Calculated properties

1. intermetallic ScPt2Zn2Ga2 (space group R-3m): DFT-r2SCAN lattice parameter a 4.355 Å, cell parameter along the c axis 20.79 Å
2. WMo3S4Se4 (space group Imm2), chromium dopant on a molybdenum site (next to 3 S and 3 Se), sublattice concentration 1/6: r²SCAN+rVV10 lattice parameter a 3.226 Å, cell parameter along the b axis 25.73 Å, cell parameter along the c axis 5.578 Å, mean dopant–neighbour distance over the 6 closest atoms 2.388 Å, volume change per atom -0.969 %
3. rubidium lithium cadmium sulfide RbLiCdS2 (space group C2/m): DFT-r2SCAN lattice parameter a 13.27 Å, cell parameter along the b axis 4.241 Å, cell parameter along the c axis 9.367 Å
4. magnesium vanadium oxide MgVO2 (space group I41/amd): DFT-r2SCAN lattice parameter a 6.029 Å, cell parameter along the c axis 8.452 Å
5. Si2CGe (space group Pmm2), boron dopant on a silicon site (site 6 of 6), sublattice concentration 1/24: DFT-r2SCAN lattice parameter a 3.447 Å, cell parameter along the b axis 3.435 Å, cell parameter along the c axis 14.97 Å, mean dopant–neighbour distance over the 4 closest atoms 2.039 Å, volume change per atom -2.052 %
6. BaAl2Ge2 (space group I4/mmm): DFT-PBEsol lattice parameter a 4.264 Å, cell parameter along the c axis 12.49 Å [experiment: a = 4.185, c = 13.453 Å (diffraction)]
7. Cd3HgSeTe3 (space group P3m1), antimony dopant on a tellurium site (next to 4 Cd), sublattice concentration 1/12: DFT-r2SCAN lattice parameter a 4.545 Å, cell parameter along the c axis 15.02 Å, mean dopant–neighbour distance over the 4 closest atoms 2.760 Å, volume change per atom -0.381 %
8. PdCu2Sn2 (space group P-6m2): DFT-r2SCAN lattice parameter a 4.437 Å, cell parameter along the c axis 5.280 Å
9. intermetallic WPtNi2 (space group I-4m2): DFT-r2SCAN lattice parameter a 3.653 Å, cell parameter along the c axis 7.704 Å
10. zincblende MgSe, chromium dopant on a magnesium site, sublattice concentration 1/27: DFT-r2SCAN lattice parameter a 5.944 Å, mean dopant–neighbour distance over the 4 closest atoms 2.549 Å, volume change per atom -0.151 %
11. HfSeHBr (space group R3m): r²SCAN+D3(BJ) lattice parameter a 3.560 Å, cell parameter along the c axis 20.46 Å, mass per unit volume 7.505 g cm⁻³, nearest-neighbor distance averaged over all atoms 2.382 Å, average interlayer spacing 6.820 Å
12. Pb2Sn2SeTe3 (space group R3m), Sb substituting for Te (next to 6 Sn), 16.7% Sb: DFT-r2SCAN lattice parameter a 4.464 Å, cell parameter along the c axis 44.12 Å, mean dopant–neighbour distance over the 6 closest atoms 3.062 Å, volume change per atom -2.018 %